According to HSE, magnesium nickel oxide (MgNi2O3) (P4/mmm) has an atomic volume of 9.1 A^3/atom.
According to r²SCAN, intermetallic MgHfBi2 (P-3m1) has an atomic volume of 27.2 A^3/atom.
According to r2SCAN+rVV10, cesium zinc telluride (Cs4ZnTe5) (C2/c) has an atomic volume of 42.1 A^3/atom.
According to r²SCAN, ZrGeO3 (P21/c) has an atomic volume of 14.0 A^3/atom.
According to r²SCAN, lanthanum manganese titanium oxide (LaMn3Ti4O12) (Im-3) has an atomic volume of 10.8 A^3/atom.
At the r²SCAN level, intermetallic Hf3Ti5Al (P-62c) shows an atomic volume of 18.9 A^3/atom.
In experiments on Si3N4 (P63/m), the volume is 10.40 Å³/atom (295 K, diffraction). According to r²SCAN, beta-Si3N4 (P63/m) has an atomic volume of 10.4 A^3/atom.
At the r²SCAN level, calcium gold silicide (Ca6Au2Si9) (Fmmm) shows an atomic volume of 22.0 A^3/atom.
According to r2SCAN+rVV10, indium bismuth telluride (In5Bi2Te) (Cm) has an atomic volume of 29.0 A^3/atom.
At the r2SCAN+rVV10 level, Ni4Ga3Sb (R3) shows an atomic volume of 13.2 A^3/atom.
According to r²SCAN, Gd15CuSi8O40 (P1) has an atomic volume of 12.8 A^3/atom.
At the r²SCAN level, Na6LiScAl2Sn2O12 (C2/m) shows an atomic volume of 10.8 A^3/atom.
According to HSE, LiSbS2 (R-3) has an atomic volume of 22.2 A^3/atom.
At the r²SCAN level, intermetallic Tb3Pd3Ga8 (Imm2) shows an atomic volume of 18.1 A^3/atom.
At the r²SCAN level, lead zirconium titanium oxide (Pb2ZrTiO6) (P4mm) shows an atomic volume of 13.8 A^3/atom.
At the r²SCAN level, indium aluminum antimonide (InAl2Sb3) (Cmc21) shows an atomic volume of 31.2 A^3/atom.
Experiment gives VS (P63/mmc) a volume of 14.21 Å³/atom (diffraction). According to r2SCAN+rVV10, vanadium sulfide (VS) (C2/m) has an atomic volume of 15.9 A^3/atom.
At the HSE06+D3 level, K4Na2(O2)3 (Pbca) shows an atomic volume of 16.1 A^3/atom.
As measured, Ni(C4H6N8)(N3)2 (P-1) has a volume of 10.23 Å³/atom (293 K, diffraction). According to r²SCAN, Ni(C4H6N8)(N3)2 (P-1) has an atomic volume of 10.2 A^3/atom.
At the r²SCAN level, Ag2HgGeSe2S2 (P21) (no spin) shows an atomic volume of 24.8 A^3/atom.
According to r²SCAN, Cu2HgGeSe2S2 (C2) has an atomic volume of 21.5 A^3/atom.
According to r²SCAN, magnesium mercury beryllium fluoride (Mg3Hg2Be5F20) (Fddd) has an atomic volume of 10.7 A^3/atom.
According to r2SCAN+rVV10, cesium potassium magnesium fluoride (Cs2K3Mg4F13) (I4/mmm) has an atomic volume of 14.2 A^3/atom.
At the HSE level, TaSbO5 (P21/c) shows an atomic volume of 11.8 A^3/atom.
At the HSE level, BaSrLaAlO5 (Pnma) shows an atomic volume of 15.2 A^3/atom.
At the GGA-PBEsol level, potassium hafnium tantalum nitride (KHfTa2N4) (P-3m1) shows an atomic volume of 12.1 A^3/atom.
According to r2SCAN+rVV10, neodymium nickel boride (NdNiB) (P4/nmm) has an atomic volume of 17.1 A^3/atom.
According to r²SCAN, RbGa4O(OH)3F8 (Cm) has an atomic volume of 13.1 A^3/atom.
Experimentally, Al4O2(BO4)(BO3) (C2/m) has a volume of 10.30 Å³/atom (293 K, diffraction). At the r²SCAN level, Al4O2(BO4)(BO3) (Cmc21) shows an atomic volume of 9.9 A^3/atom.
At the r²SCAN level, LiCu5Mg3Zn4Al4Se16 (P1) shows an atomic volume of 22.2 A^3/atom.
According to r2SCANh, Ge15TeO32 (C2) has an atomic volume of 9.3 A^3/atom.
According to r²SCAN, B20 FeSi has an atomic volume of 11.0 A^3/atom.